First-principles data

We ran r2SCAN+rVV10 on the (001) surface plane of platinum telluride PtTe₅ (space group P2/m) and found that its E_surf is 0.2 J/m2.
We ran DFT-r2SCAN on Sc₄Si₂N (space group I4/mmm) (remark: the magnetic order is undecided) and found that its maximum local moment m_max is 0.12 Bohr magnetons, its net magnetization is 0.06 T, its abs((N_↑ − N_↓)/(N_↑ + N_↓)) at E_F is 50 % and its energy gain of the FM state over the most stable alternative spin configuration is 3 meV per magnetic atom.
We ran DFT-r2SCAN on the strontium copper silicide SrCu₂Si₂ (space group I4/mmm) and found that its formation energy of the most stable exchange antisite pair is 0.93 eV.
When the Co-Ga-Al compound CoGaAl (space group Pnma) is calculated with DFT-r2SCAN, the volume is 15 Å3/atom.
When the Ca-Ir-Zn compound CaIr₄Zn₈ (space group I4/mmm) is calculated with DFT-r2SCAN, the volume is 16 Å3/atom.
We ran DFT (LDA) on the holmium hafnium germanide HoHfGe (space group P4/nmm) and found that its density ρ is 10.93 g/cm^3, its energy relative to competing phases is 31 meV/atom and its DOS at the Fermi level is 0.79 per eV per atom.
We ran DFT-r2SCAN on the lanthanum cobalt aluminum silicide LaCoAl₃Si (space group Pmma) and found that its elongation of the equilibrium crystal shape is 1.02, its equilibrium crystal shape (ECS) flatness is 1.2, its percentage of total facet area from the dominant form in the equilibrium morphology is 31 %, its mean specific surface energy of the Wulff polyhedron is 1.108 J/m2, its formation energy ΔE_f for a 5 nm crystallite is -0.287 eV/atom and its sphericity of the Wulff shape is 0.94.
We ran r2SCAN+rVV10 on orthorhombic K₃SbS₄ and found that its density ρ is 2.69 g/cm^3, its energy relative to competing phases is -42 meV/atom and its atomization energy per atom is 3.31 eV/atom.
When IrSi₇O₁₆ (space group C2) is calculated with DFT-r2SCAN, the ΔH_f is -2.6 eV/atom.
When Ba(OH)2·3H2O (space group Pnma) is calculated with DFT-r2SCAN, the volume is 9 Å3/atom. When it is measured, the volume is 9.28 Å³/atom (diffraction).
We ran the study of a defect (r2SCAN, against HSE06's band edges, with one trapped carrier's self-interaction removed) on lutetium substituting for hafnium in monoclinic HfO₂ (space group P2₁/c) and found that its E_form (mid-gap Fermi level, growth conditions favoring the defect) is -0.17 eV.
When KAu2Cd4 (space group P42/mnm) is calculated with DFT-r2SCAN, the ΔH_f is -0.3 eV/atom.